We ran r²SCAN on ZnCuPtSr (space group R3m) (+2.4% [1$\bar{1}$00] uniaxial strain, lateral dimensions fixed) and found that its mean nearest-neighbour distance is 2.646 Å, its shortest Sr–neighbor distance in the first coordination shell is 2.940 Å and its maximum first-shell bond length around strontium is 3.767 Å.

When Zr3NbV4Ge4 (space group I4mm) is calculated with GGA-PBEsol, the volume per atom is 16.0 A^3/atom.

We ran PET-OMAD-S (machine-learned potential) on CaCuZn (space group Imma) and found that its lowest ω$_{opt}$(Γ) (< 0 if imaginary) is 90.95 cm⁻¹.

When Ge2BiSbS5 (space group Cm) (on the lattice of Ge2BiSbSe5) is calculated with GGA-PBEsol, the lowest ω$_{opt}$(Γ) (< 0 if imaginary) is -97.98 cm⁻¹.

We ran GGA-PBEsol on Sr$_{2}$BN$_{2}$H (space group R$\bar{3}$m) (same cell size and shape as Ba$_{2}$BN$_{2}$H) and found that its computed minimum direct band gap is 2.744 eV.

We ran LDA on Zn$_{4}$CdSe$_{4}$Te (space group Cm) and found that its E$_{f}$ is -0.59 eV/atom.

We ran HSE on ordered Zr$_{0.5}$Hf$_{0.5}$Zn$_{2}$ (space group F$\bar{4}$3m) (same cell size and shape as ZrTiZn$_{4}$) (remark: without LO-TO splitting) and found that its highest optical phonon frequency at Γ is 290 cm⁻¹.

When CuS (space group F$\bar{4}$3m) is calculated with LDA, the volume per atom is 16.5 A^3/atom. Experimentally, CuS (P63/mmc) has a volume of 16.82 Å³/atom (55 K, diffraction).